Computed values

LaPd7As2 [#139], (100) surface plane, 8.3 Å thick layer | N12 (remark: doubtful: it includes the strain energy of another functional's geometry) | surface formation energy: 1.06 J m-2
ZrCr6Ge6 [P6/mmm], (10-11) surface, 7.6 Å film | DFT-r2SCAN (remark: doubtful) | average nearest-neighbor distance: 2.508 Å | slab thickness between the outermost nuclei: 6.674 Å | minimum nearest-neighbour distance: 2.445 Å
Mg4Pt2GaGe [#187], (11-20) surface plane, 10.9 Å thick layer | rMS-RPBEl (remark: doubtful: it includes the strain energy of another functional's geometry) | surface formation energy: 1.13 J m-2
Ta2Pt4Ni3, (001) film, about 8 Å thick (on the ordered crystal's own axes), with Pd for the outermost Ni | DFT-HSE06 | DOS within ~0.2 eV of E_F: 0.576 states/eV per atom
germanium(II) telluride, As replacing Te (2-fold site) in a sheet, site fraction 1/16 | DFT-PBEsol (remark: doubtful) | substitution energy E_sub: 0.79 eV
AlGa5N5P [#1] | B1WC | median of the energy distribution of optical transitions: 7.789 eV
Cs2HgSnTe4 [I-42m], Au substituting for Hg, 1 in 4 | rMS-RPBEl (remark: doubtful: it includes the strain energy of another functional's geometry) | substitution energy E_sub: 1.03 eV
CaFe4Al8 [C2/m], neutral Al vacancy (14-fold site), 26-atom cell | DFT-PBEsol | DOS within ~0.4 eV of E_F: 0.653 states/eV per atom | spin polarisation near the Fermi level: -28.25 % | total magnetization of the cell: 10.99 μ_B | maximum atom-resolved spin moment: 1.562 μ_B
BaPt2InSn [P-1], neutral C interstitial, 30-atom cell, from the pure elements | MACE-MPA-0 (machine-learned potential) | formation enthalpy: 2.24 eV
V2W3C2N3 [#156], Mo replacing W (site 3 of 3), site fraction 1/12 | r2SCAN+SOC | DOS within ~0.4 eV of E_F: 0.231 states/eV per atom
beta-bismuth iron oxide [#62] | DFT-HSE06 (remark: not the ground state) | maximum atom-resolved spin moment: 4.194 μ_B; vs measured: BiFeO3 (R3c): ordered moment 3.9 μB (for Fe, give or take 0.2, including the spin that spreads onto neighbouring oxygen, at 5 K, by inelastic neutron scattering, on a single crystal)
Y3GaS6 [#36], Sn replacing Ga, site fraction 1/4 | DFT-HSE06 (remark: doubtful: it includes the strain energy of another functional's geometry) | substitution energy E_sub: 2.06 eV
Ag2ZrCl6 [R-3], (10-11) surface, 10.9 Å film | mBEEF | ionization energy: 7.30 eV
MgFeIr2 [#225], (110) surface plane, 8.5 Å thick layer | rVV10 | workfunction: 4.74 eV
VMoC [#156] | BEEF-vdW (remark: doubtful: it includes the strain energy of another functional's geometry) | formation energy: -0.33 eV atom⁻¹
Pt2B [#194], Co replacing Pt, site fraction 1/16 | PBEsol+DMFT | maximum long-time d-shell magnetic moment in the paramagnetic phase: 1.447 μ_B | highest instantaneous on-site magnetic moment of the d electrons: 1.819 μ_B
MgCdSn4O6 [Cm], neutral Sn vacancy (site 4 of 4), 36-atom cell | r2SCAN+D3(BJ) | calculated widest DOS gap near the Fermi level E_F: 0.828 eV | calculated E_LUMO − E_HOMO: 0.784 eV
Ca2YLu3O8 [Cm] | MACE-MPA-0 (machine-learned potential) | Voigt–Reuss–Hill shear modulus: 53.65 GPa | E_Hill: 141.1 GPa | highest zone-center phonon frequency of the computed cell: 594.1 cm⁻¹ | excess enthalpy over a mechanical mixture of Cmcm CaLu2O4 and Cmcm CaY2O4: 1.852 meV/atom | Poisson's ratio (Voigt–Reuss–Hill average): 0.315 | longitudinal wave speed c_L in a polycrystal: 5.279 km/s
BeZnSn2As4 [#121] | PET-MAD-S 1.6 (machine-learned potential) (remark: without LO-TO splitting) | highest Γ-point phonon frequency: 480 cm⁻¹
Y2Co2Zn [P4/mbm] | DFT (LDA) | DOS within ~0.4 eV of E_F: 0.939 states/eV per atom
HfSn3S4Se4 [P1], Cl substituting for S (site 1 of 3), 1 in 12 | r2SCAN+D3(BJ) | substitution energy E_sub: -0.83 eV
Ba2GeO2Te2 [#11] | DFT-PBEsol | effective mass of electrons: 0.23 m_e
Se2S [C2], I substituting for S, 1 in 18 | r2SCAN+D3(BJ) | lattice parameter a: 7.293 Å | cell length b: 4.608 Å | cell length c: 4.814 Å | avg. dopant–NN distance (2 neighbors): 2.871 Å | change in cell volume per atom: 1.913 %
Z-phase NbCrN, neutral B interstitial, supercell size: 24 atoms | HSE12 | DOS within ~0.4 eV of E_F: 0.232 states/eV per atom